We ran LDA on Si$_3$As$_4$ (P$\bar{4}$3m) and found that its cell volume per atom is 21 Å³ per atom.

We ran PBE on TiPtSi (titanium platinum silicide) (F$\bar{4}$3m) and found that its cell volume per atom is 17 Å³ per atom.

When AlB3P4 (Imm2) is calculated with PBE+D3(BJ), the cell volume per atom is 17 Å³ per atom.

We ran PBE+U on Ag$_5$FeO$_4$ (silver iron oxide) (Aea2) and found that its cell volume per atom is 15 Å³ per atom.

We ran PET-OMAD-S (machine-learned potential) on MgAl$_2$HfO$_6$ (magnesium aluminum hafnium oxide) (P4/mmm) and found that its cell volume per atom is 9 Å³ per atom.

We ran PBE on Pr$_2$MnGe$_2$ (praseodymium manganese germanide) (P4/mbm) and found that its cell volume per atom is 24 Å³ per atom.

We ran optB88-vdW on SnGe3S2Se2 (Imm2) and found that its cell volume per atom is 24 Å³ per atom.

When Cd2SeTe (R3m) (+1% biaxial strain in the (0001) plane) is calculated with PET-OMAD-S (machine-learned potential), the cell volume per atom is 31 Å³ per atom.

We ran PBE on CoNi$_3$B$_2$ (cobalt nickel boride) (Fmm2) ((001)-plane biaxial strain: -0.75%) and found that its cell volume per atom is 9 Å³ per atom.

When SiWO$_5$ (I4mm) is calculated with PBE, the cell volume per atom is 15 Å³ per atom.

When zinc-blende GaN (F-43m) is calculated with PBE+rVV10L, the cell volume per atom is 12 Å³ per atom. In the lab, GaN (P63mc) shows a volume of 11.52 Å³/atom (diffraction).

When HfTiSe$_4$ (hafnium titanium selenide) (R$\bar{3}$m) (pressure: 6 GPa) is calculated with rev-vdW-DF2, the cell volume per atom is 19 Å³ per atom.